DFT results

DFT-r2SCAN predicts that a (310) slab of Mg₂CuZn₃ (space group P4₃32, No. 212) has a work function of 4.1 eV. DFT-r2SCAN gives stillwellite-type CaBPO₅ an E_f of -2.9 eV/atom. DFT-r2SCAN predicts that a (100) slab of MnTiN₂ (space group Pna2₁, No. 33) has an E_surf of 1.7 J/m^2. HSE06 with spin-orbit coupling where it matters, at 300 K predicts that Zn₅BeGa₂Al₁₀O₂₄ (space group C2, No. 5) (carriers: electrons) has a HSE06 electron DOS mass of 0.40 m_0. r2SCAN+rVV10 gives SnSb₂Te₄ (space group R3̄m, No. 166) a mass density of 6.37 g/cm³ and a cohesive energy (E_coh) of 2.90 eV/atom. In the lab, it shows a density of 6.493 g/cm³ (trigonal, calculated from lattice parameters). DFT-r2SCAN predicts that Co₉Ni₂Si₂₆ (space group P3̄m1, No. 164) has a mass density of 4.68 g/cm³, a signed distance to the hull of all other phases (positive above) of 38 meV/atom, a cohesive energy (E_coh) of 5.01 eV/atom and a DOS at EF of 0.29 per eV per atom. r2SCAN+rVV10 predicts that Ba₂AgBr₃ (space group P2₁/m, No. 11) has a G of 10 GPa and a Young's modulus E of 28 GPa. HSEsol predicts that ScNbN₂ (space group P6₃/mmc, No. 194) has a V/N of 10 A^3/atom. r2SCAN+U+rVV10 predicts that MoO3 (space group P21/c) has a calculated direct band gap of 2.31 eV. As measured, MoO3 (orthorhombic alpha-MoO3, Pnma) has a smallest direct gap of 3.2 eV (nanostructure, diffuse reflectance spectroscopy). DFT-r2SCAN gives a (011̄5) slab of Ge₃Te₂O₁₂ (space group R3̄, No. 148) an E_surf of 0.8 J/m^2. DFT-r2SCAN predicts that Ba₂Au₂Ge (space group Cmcm, No. 63) has a net magnetization of 0.0 Bohr magnetons per atom. r2SCAN+rVV10 gives Ca₇Bi₂S₁₀ (space group C2/m, No. 12) (non-spin-polarized) an E_f of -1.9 eV/atom. r2SCAN+rVV10 gives Cu₂ThI₆ (space group C2/m, No. 12) a mass density of 5.51 g/cm³, a signed distance to the hull of all other phases (positive above) of 7 meV/atom and a cohesive energy (E_coh) of 3.42 eV/atom. DFT-r2SCAN gives Ni₉Si₂As (space group P4/mmm, No. 123) an E_f of -0.3 eV/atom. DFT-r2SCAN gives Ni₂GaSi (space group P2₁, No. 4) a mass density of 7.69 g/cm³, a signed distance to the hull of all other phases (positive above) of 47 meV/atom, a cohesive energy (E_coh) of 4.63 eV/atom and a DOS at EF of 0.37 per eV per atom. DFT-r2SCAN predicts that Mg5Ni2ZnSb2Te4 (space group R3m) has a mass density of 5.52 g/cm³, a signed distance to the hull of all other phases (positive above) of 78 meV/atom, a cohesive energy (E_coh) of 3.07 eV/atom and a DOS at EF of 0.19 per eV per atom. DFT-r2SCAN predicts that the (0001) surface of V4Au2C3 (space group R-3m) has a work function of 5.0 eV. r2SCAN, against HSE06's band edges predicts that interstitial hydrogen in CuAlGeSiP₄ (space group I4̄, No. 82) has a donor energy level below the bottom of the conduction band of 0.46 eV, an acceptor ionization energy ΔEA from the valence band edge of 1.03 eV, a deepest defect energy level (above the VBM or below the CBM, whichever is closer) of 0.46 eV and a ΔE_form(H_i, q = +1) at the VBM of 0.92 eV. DFT-r2SCAN predicts that Mg₂TaN₃ (space group C2/m, No. 12) has an ε_elec from r2SCAN of 7.30. r2SCANh predicts that Ag₆Mn₅AuF₃₆ (space group P1̄, No. 2) has a calculated bandgap of 1.3 eV. DFT-HSE06 predicts that LuNiAs (space group F4̄3m, No. 216) has a calculated bandgap of 0.7 eV. DFT-r2SCAN gives the (010) surface of MgBeSi2N4 (space group Pc) a non-dissociative CH₄ adsorption energy with the r2SCAN functional of -0.24 eV. DFT-r2SCAN predicts that a (331) slab of Heusler Pd₂MnIn has an E_surf of 1.3 J/m^2. DFT-r2SCAN predicts that a (111) slab of Ti₃Ge (space group Cmcm, No. 63) has a work function of 3.4 eV. DFT-r2SCAN predicts that a (110) slab of TiRuTe (space group F4̄3m, No. 216) has an E_surf of 1.4 J/m^2. DFT-r2SCAN gives a (110) slab of MgWO₄ (space group C2/m, No. 12) an E_surf of 0.3 J/m^2. DFT-HSE06 gives LiBe₂InTe₄ (space group I4̄2m, No. 121) a calculated bandgap of 2.1 eV. DFT-r2SCAN gives interstitial hydrogen in Fe₉Sn₇ (space group R3̄m, No. 166) a change in total magnetization of the cell upon insertion of one H atom of -0.36 Bohr magnetons and a drop in the cell's total magnetization with one H atom added of 0.36 Bohr magnetons. DFT-r2SCAN predicts that the (010) surface of TiTa3Si2 (space group F222) has an E_surf of 2.6 J/m^2. DFT-r2SCAN gives TiMo₂Au (space group P4/nmm, No. 129) an E_f of -0.3 eV/atom. DFT-PBEsol predicts that Ti₃CrC₄ (space group P6₃/mmc, No. 194) has a G of 202 GPa and a Young's modulus E of 493 GPa. DFT-HSE06 predicts that LiPd₂ScSe₂ (space group I4̄2d, No. 122) has a calculated bandgap of 0.2 eV.